Calculated properties

| crystal | symmetry | case | theory | remark | result | measured |
|---|---|---|---|---|---|---|
| Si2GeO6 | C222 | - | GLLB-SC | - | computed Eg^dir 7.771 eV | - |
| TbRhSi3 | I4mm, no. 107 | -1.5% biaxial strain parallel to (001) | PBE | - | atomic volume 16.8 Å^3/atom | - |
| 2H-tungsten diselenide | - | +2% biaxial strain parallel to (0001) | LDA | without LO-TO splitting | ω_max(Γ) 305 cm^-1 | unstrained WSe2 (P63/mmc): highest zone-centre phonon 310 cm⁻¹ (resonant Raman scattering) |
| LuEu2Ni2P3 | Cmcm | - | PBE+U | - | max. atomic spin moment ms 6.700 Bohr magnetons | - |
| PbCO4 | P4/nbm, no. 125 | - | PBE | doubtful: the average over energy may be far from the value at the Fermi level itself, and can even change the other way | density of states N(E) averaged over approximately EF ± 0.4 eV 0.683 states/eV per atom | - |
| MgLaNi2S6 | Fm-3m, no. 225 | - | PBEsol | - | ρ_calc 4.441 g/cm^3; avg. NN distance rNN 2.412 Å; a-axis length 8.910 Å; mean distance between the magnesium site and the 12 closest atoms 3.150 Å | - |
| cubic HfO2 | Fm-3m | - | PBEsol | - | electron effective mass 0.81 m₀ | - |
| NiMo | P2/m, no. 10 | - | PBEsol | - | density of states N(E) averaged over approximately EF ± 0.2 eV 0.852 states/eV per atom | - |
| cristobalite-type boron phosphate | - | +1.6% biaxial strain parallel to (001) | PBEsol | - | a-axis length 4.455 Å; unit-cell parameter c 6.617 Å; ρ_calc 2.675 g/cm^3; avg. NN distance rNN 1.479 Å; shortest B–neighbor distance in the first coordination shell 1.467 Å; d_max from B to its first coordination shell 1.467 Å | BPO4 (tetragonal, I-4): a = 4.338, c = 6.651 Å (hydrothermally grown); unstrained BPO4 (high-cristobalite type, I-4): density 2.76 g/cm³ (flotation) |
| 10H-zinc sulfide | - | - | HSE06@PBE | - | computed VBM–CBM gap 3.42 eV | ZnS (zincblende, F-43m): band gap 3.68 eV (300 K) |
| tin carbide | F-43m, no. 216 | at the lattice parameters of TiC | PBEsol | - | elastic constant C44 128.1 GPa; VRH Poisson's ratio 0.382; polycrystalline longitudinal sound velocity 7.144 km/s; isotropic aggregate VS 3.118 km/s; Debye temperature from elastic constants 447.3 K | - |
| Cd5MgS2Se4 | P3m1 | - | PBEsol | - | harmonic mean of the directional hole effective masses 0.295 m₀ | - |
| Ba2YGaS5 | Cmc2_1, no. 36 | -1.5% biaxial strain parallel to (010) | PBEsol | - | a-axis length 3.943 Å; unit cell dimension b 18.26 Å; unit-cell parameter c 12.57 Å; ρ_calc 4.356 g/cm^3; avg. NN distance rNN 2.575 Å; shortest S–neighbor distance in the first coordination shell 2.224 Å | - |
| Zn3S2Te | P3m1, no. 156 | - | LDA | doubtful: the gap is so narrow that the bands may be inverted | harmonic mean of the directional hole effective masses 0.210 m₀ | - |
| Co2Ni5 | Immm, no. 71 | under uniaxial strain of +2% in the [100] direction, other dimensions fixed | PBEsol | - | net magnetization 0.91 μ_B/atom | - |
| rock-salt gallium nitride | - | +0.8% [111] uniaxial strain | r2SCAN | - | computed Eg^dir 3.230 eV | unstrained GaN (hexagonal, P63mc): band gap 3.4 eV |